Task: estimate the DFT (PBEsol) result for Hf2CaBaO6 [No. 38].
Answer: calculated smallest direct gap 3.963 eV

Task: estimate the GLLB-SC result for WMoTe4 [P-3m1] (+0.8% biaxial strain in the (0001) plane).
Answer: calculated smallest direct gap 1.144 eV

Q: What does hybrid DFT (HSE06) give for Al3GaAs3Sb [No. 160]?
A: The calculated smallest direct gap is 1.027 eV.

Q: What does DFT (PBE) give for CsCl-type caesium auride?
A: The calculated smallest direct gap is 1.787 eV.

Task: estimate the DFT-LDA result for Mo2S3Se [No. 156] (at 1.5 GPa).
Answer: calculated smallest direct gap 1.280 eV

Q: What does PBEsol+D3(BJ)-ATM give for GeSiC2 [P-6m2]?
A: The calculated smallest direct gap is 1.483 eV.

Task: estimate the PBE0@PBE result for ZrSnSiO6 [No. 3].
Answer: calculated smallest direct gap 5.987 eV

Task: estimate the HSEsol result for HfTiO4 [Pc].
Answer: calculated smallest direct gap 4.967 eV

Q: What does PBE0@PBE give for ZnMgO2 [No. 160] (+2% biaxial strain in the (10-10) plane, other dimensions held)?
A: The calculated smallest direct gap is 3.898 eV.
In experiments on ZnMgO2 (alloy, P63mc), the band gap is 4.5 eV (film).

Q: What does HSE06@PBE give for Ba2OS [No. 166] (+2% biaxial strain in the (0001) plane)?
A: The calculated smallest direct gap is 3.292 eV.

Q: What does DFT (r2SCAN) give for a two-dimensional (2D) nanosheet of boron monophosphide?
A: The calculated smallest direct gap is 1.096 eV.

Task: estimate the HSE06@PBE result for Al2GaIn3N6 [No. 156] (+1.5% biaxial strain in the (10-10) plane, other dimensions held).
Answer: calculated smallest direct gap 1.098 eV

Q: What does rSCAN give for Al2LuLaO6 [No. 123] (at 3 GPa)?
A: The calculated smallest direct gap is 4.201 eV.

Q: What does PW91 give for SnZrBa2O6 [No. 123] (+1% biaxial strain in the (001) plane)?
A: The calculated smallest direct gap is 2.407 eV.
When unstrained BaZr0.5Sn0.5O3 (alloy, Pm-3m) is measured, the band gap is 4.2 eV (UV-vis diffuse reflectance at room temperature).

Task: estimate the GW (G0W0@PBE) result for MgLaYO4 [I4mm].
Answer: calculated smallest direct gap 4.425 eV

Q: What does DFT-LDA give for HfO2 [P42/nmc]?
A: The calculated smallest direct gap is 4.648 eV.
Experimentally, HfO2 (phase not stated) has a smallest direct gap of 5.9 eV.

Task: estimate the DFT (r2SCAN) result for Ga2PSb [No. 115].
Answer: calculated smallest direct gap 0.464 eV

Task: estimate the DFT (PBEsol) result for SiGe [P3m1].
Answer: calculated smallest direct gap 0.456 eV

Task: estimate the LAK result for GaAlPAs [No. 26] (+1.2% shear strain between [001] and [010]).
Answer: calculated smallest direct gap 2.019 eV

Task: estimate the DFT (PBEsol) result for InSbAl2N4 [No. 6].
Answer: calculated smallest direct gap 1.297 eV

Q: What does HSE06@PBE give for SnSi2O6 [C2] (-0.8% biaxial strain in the (001) plane)?
A: The calculated smallest direct gap is 5.286 eV.

Task: estimate the hybrid DFT (HSE06) result for Al5BAs6 [P3m1].
Answer: calculated smallest direct gap 0.896 eV

Task: estimate the GW (G0W0@PBE) result for LaOF [P4/nmm].
Answer: calculated smallest direct gap 3.623 eV

Q: What does GLLB-SC give for Ge2STe [No. 8] (-0.75% biaxial strain in the (100) plane)?
A: The calculated smallest direct gap is 0.743 eV.

Task: estimate the HSE06@PBE result for Be2ZnF6 [C222] (+1.6% biaxial strain in the (001) plane).
Answer: calculated smallest direct gap 8.439 eV

Q: What does DFT (r2SCAN) give for GaScO3 [P3m1] (on the lattice of AlScO3)?
A: The calculated smallest direct gap is 2.599 eV.

Task: estimate the DFT (PBEsol) result for Zr2HfGeO8 [No. 38] (at 3 GPa).
Answer: calculated smallest direct gap 2.671 eV

Task: estimate the hybrid DFT (HSE06) result for hafnium germanate [No. 115] (on the lattice of HfSnO4).
Answer: calculated smallest direct gap 1.778 eV

Q: What does hybrid DFT (HSE06) give for Cd2SeTe [No. 156]?
A: The calculated smallest direct gap is 1.037 eV.

Q: What does HSE06@PBE give for a sheet of ZnO (+1.5% biaxial strain in its plane)?
A: The calculated smallest direct gap is 4.695 eV.

Task: estimate the HSE06@PBE result for ice VIII (H2O) [I41/amd] (-1% biaxial strain in the (001) plane).
Answer: calculated smallest direct gap 7.584 eV
When unstrained H2O (ice, P63/mmc) is measured, the optical gap is 7.4 eV (ultraviolet absorption edge).

Q: What does HSE06@PBE give for AlCl3 [C2/m]?
A: The calculated smallest direct gap is 6.681 eV.